First-principles data

MgZnCdO3 (magnesium zinc cadmium oxide) (Cm, monoclinic) / SevenNet-0 (machine-learned potential) / volume 14 Å³/atom
Mg3Ru2 (P4132) / PBE / volume 17 Å³/atom; vs lab value: volume = 16.68 Å³/atom (293 K, diffraction)
Bi1 Ge1 Sb1 Te4 (R3m, rhombohedral) / rev-vdW-DF2 / volume 32 Å³/atom
Al1 As5 In5 P1 (Pm, monoclinic) / r²SCAN / volume 27 Å³/atom
CsCl-type TiOs / PET-OMAD-S (machine-learned potential) / volume 14 Å³/atom; vs lab value: volume = 14.61 Å³/atom (diffraction)
ordered Sn0.5Ge0.5Te (Cm, monoclinic) / revPBE / volume 32 Å³/atom
ordered Cd0.5Zn0.5Sn0.5Ge0.5O3 (R3, rhombohedral) / PBE / volume 12 Å³/atom
Ca1 H2 O2 (P-3m1, trigonal) / SevenNet-0+D3(BJ) (machine-learned potential) / volume 11 Å³/atom; vs lab value: volume = 10.96 Å³/atom (298 K, diffraction)
ordered Al0.75In0.25P0.5As0.5 (P1, triclinic) / PET-OMAD-S+D3(BJ) (machine-learned potential) / volume 22 Å³/atom
Ti3NbSi4 (Pmmm) / PBE / volume 15 Å³/atom
K (Im-3m) / PET-MAD-S 1.6 (machine-learned potential) / volume 75 Å³/atom; vs lab value: volume = 72.23 Å³/atom (78 K, diffraction)
C (Fd-3m) / PBEsol / volume 6 Å³/atom; vs lab value: volume = 5.67 Å³/atom (303 K, diffraction)
3C-SiC (F-43m) / r²SCAN / volume 10 Å³/atom; vs lab value: volume = 10.35 Å³/atom (diffraction)
intermetallic SrInSn (P6_3/mmc, hexagonal) / PET-MAD-S 1.6 (machine-learned potential) / volume 32 Å³/atom
ordered Mg0.5Cd0.5SiAs2 (I-4, tetragonal) / r²SCAN / volume 24 Å³/atom
hexagonal YPdAl / MACE-MPA-0 (machine-learned potential) / volume 20 Å³/atom
Al1 As6 B5 (Pm, monoclinic) / PET-OMat-S (machine-learned potential) / volume 15 Å³/atom
A15 Ta3Au / SevenNet-0 (machine-learned potential) / volume 18 Å³/atom; vs lab value: volume = 17.78 Å³/atom (diffraction)
In4Al2P3As3 (Cm) / r²SCAN / volume 25 Å³/atom
In1 O7 Sc1 Si2 (C2, monoclinic) / PBE / volume 12 Å³/atom
nickeline (NiAs) (P6_3/mmc, hexagonal) / PBEsol / volume 14 Å³/atom; vs lab value: volume = 14.07 Å³/atom (diffraction)
alpha-La2S3 / PET-OMAD-S (machine-learned potential) / volume 25 Å³/atom; vs lab value: volume = 25.78 Å³/atom (diffraction)
ScTaO4 (scandium tantalum oxide) (I4_1md, tetragonal) / MACE-MPA-0 (machine-learned potential) / volume 12 Å³/atom
ordered Cd0.75Zn0.25O (Pmmm, orthorhombic) / PBEsol / volume 12 Å³/atom